Simulation summary

Calculations on cadmium thiochromite thiospinel ((001) biaxial strain, ε = +0.5%) with DFT (PBE) (remark: without LO-TO splitting) yield a highest Γ-point phonon frequency of 365 cm-1. In experiments on unstrained CdCr2S4 (cubic spinel, Fd-3m), the highest zone-centre phonon is 396 cm⁻¹ (single crystal, Raman scattering).

Calculations on HfTiO4 (hafnium titanate) (space group Cmmm, #65) with DFT (PBEsol) yield a cell volume per atom of 11 Å^3/atom.

Calculations on alpha-trisilicon tetranitride with DFT (PBEsol) yield a computed band gap Eg of 4.6 eV. Experimentally, it has an optical gap of 5.6 eV (powder, diffuse reflectance edge).

Calculations on In4PAsSb2 (space group Ama2) with DFT-LDA yield a computed band gap Eg of 0.0 eV.

Calculations on BaPbZr2O6 (space group Pmm2) with GW (G₀W₀@PBEsol) yield a computed band gap Eg of 4.3 eV.

With DFT (PBEsol), we obtain for a two-dimensional (2D) nanosheet of As2S3 (arsenious sulfide) (remark: without LO-TO splitting) a highest Γ-point phonon frequency of 399 cm-1.

Calculations on Ru3Pt (space group Imm2) with revTPSS (remark: doubtful: it includes the strain energy of another functional's geometry) yield an enthalpy of formation of 0.1 eV atom⁻¹.

Calculations on GeSSe (space group Cc, #9) with DFT (PBE) yield a cell volume per atom of 27 Å^3/atom.

With PET-OMat-S (machine-learned potential), we obtain for Zn5Ge (space group R32, #155) (remark: doubtful: it relaxed to a cell whose proportions differ from the given one's by over 8%; without LO-TO splitting) a highest Γ-point phonon frequency of 170 cm-1.

Calculations on NbTi3Si3Ge (space group Pm, #6) (ε_[100] = +2%, uniaxial) with DFT (PBE) yield a computed band gap Eg of 0.0 eV.

With DFT (PBEsol), we obtain for Hf3TiN4 (space group P21/m, #11) ((100) biaxial strain, ε = +1.2%) an a-axis length of 6.206 Å, a b lattice parameter of 3.177 Å, a lattice parameter c of 8.980 Å, a density of 11.99 g/cm³, an average nearest-neighbour interatomic distance of 2.195 Å and a d_min(Ti–first shell) of 2.156 Å.

Calculations on CuGaAsCl (space group Cc) (+1.5% uniaxial strain along [010]) with DFT (PBE) yield a cell volume per atom of 24 Å^3/atom.